Calculated properties

compound	space group	case	lab value	theory	remark	result
orthorhombic Al2PoTe2	Imm2	-	-	HSEsol	-	mean electron mass 0.15 m_e
thortveitite-type Mg2As2O7	-	+1% uniaxial strain along [010]	-	HSE06	-	onset of strong absorption (10 per μm) 6.547 eV; reflectance at 589 nm 6.714 %; refractive index at 589 nm 1.699; extinction coefficient at 589 nm 0.000; refractive index at 193 nm 2.026; extinction coefficient at 193 nm 0.129
Pb2SnNb3O9	Cmmm	-	-	MACE-MPA-0 (machine-learned potential)	-	volume 13.9 Å³/atom
orthorhombic SrPbHf2O6	Pmma	Pmma order with 33% unlike pairs	-	PBEsol	-	energy of formation -3.09 eV/atom
HfRh5	Cmmm	at 6 GPa	-	PET-OMAD-S (machine-learned potential)	-	volume 14.0 Å³/atom
hexagonal CsVCl3	P63/mmc	+0.5% biaxial strain in the (0001) plane	unstrained CsVCl3 (P63/mmc): volume = 27.28 Å³/atom (diffraction)	PBEsol	doubtful: the run may have ended in a false, metastable or unconverged electronic or spin state	volume 25.7 Å³/atom
tetragonal Ta5Mn4Ni	P4/mmm	-	-	PBEsol	-	volume 13.9 Å³/atom
orthorhombic ordered In0.875Al0.125P	Amm2	-	-	PET-MAD-S 1.6 (machine-learned potential)	-	elastic Debye temperature 302.5 K
tetragonal TiPtNiHg	I-4m2	-	-	r2SCAN	-	density of states within about 0.2 eV of the Fermi level 0.827 states/eV per atom; mean Fermi velocity 1.493 10⁵ m/s
trigonal BaNiO2	P3121	spins up-up-down	-	PBEsol	-	mean distance to the nearest neighbour 2.064 Å
MnFe6Al5	Cmmm	-	-	MACE-MPA-0 (machine-learned potential)	-	lowest optical phonon at the zone centre (negative if imaginary) 93.48 cm⁻¹
cubic Y2ZnIn	Fm-3m	-	-	PBEsol	-	energy of formation -0.47 eV/atom
rhombohedral Cd7S5SeTe	R3m	at 6 GPa	-	HSE06	-	calculated band gap 0.00 eV
orthorhombic TiCl2	Fmm2	+0.5% biaxial strain in the (010) plane	unstrained TiCl2 (P-3m1): density = 3.13 g/cm³ (298 K)	HSE06+D3	-	lattice constant a 3.238 Å; lattice constant b 12.79 Å; lattice constant c 5.596 Å; density 3.406 g/cm³; mean distance to the nearest neighbour 2.438 Å; shortest distance from Ti to its first shell of neighbours 2.438 Å
hexagonal Hf2CrN	P63/mmc	-	-	AM05	not the ground state	net moment 0.55 μB/atom
Sn2Sb2Te3S2	Cm	-1.5% biaxial strain in the (100) plane	-	r2SCAN	doubtful: the cell's symmetry or starting geometry may have kept it from a lower structure	calculated band gap 0.00 eV
orthorhombic InAl5P6	C222	-1.5% biaxial strain in the (001) plane	-	PBEsol	-	hole mass (harmonic mean over directions) 0.341 m_e; energy relative to the unstrained cell 3.673 meV/atom; mean in-plane stress, positive in tension -1.863 GPa
BaCu2InSe3S	Cm	-	-	r2SCAN	-	lattice constant a 8.538 Å; lattice constant b 9.627 Å; lattice constant c 6.395 Å; density 5.463 g/cm³; mean distance to the nearest neighbour 2.552 Å; β of the conventional cell 131.4 °
orthorhombic CSe2	Pbcn	-	-	DD-RSH-CAM	-	calculated band gap 3.83 eV
YAgAl	P63/mmc	on the lattice of YZnAl	-	LDA	-	density of states within about 0.2 eV of the Fermi level 0.711 states/eV per atom
tetragonal CaLaSe2	P4/mmm	-0.75% biaxial strain in the (001) plane	-	r2SCAN+SOC	-	volume 27.1 Å³/atom
tetragonal Ni4BGe	P4/mmm	-	-	PET-OMat-S (machine-learned potential)	-	energy of formation -0.17 eV/atom
Zr4CuIn3	P4/mmm	on the lattice of Zr4AuIn3	-	PBEsol	-	density of states within about 0.2 eV of the Fermi level 0.637 states/eV per atom; shear modulus (Hill average) 48.24 GPa; Young's modulus (Hill average) 123.8 GPa; elastic constant C11 153.4 GPa; elastic constant C12 55.54 GPa; elastic constant C13 73.96 GPa
orthorhombic Ti6MoAl5	Cmmm	-	-	r2SCAN+rVV10+SOC	-	density of states within about 0.4 eV of the Fermi level 0.809 states/eV per atom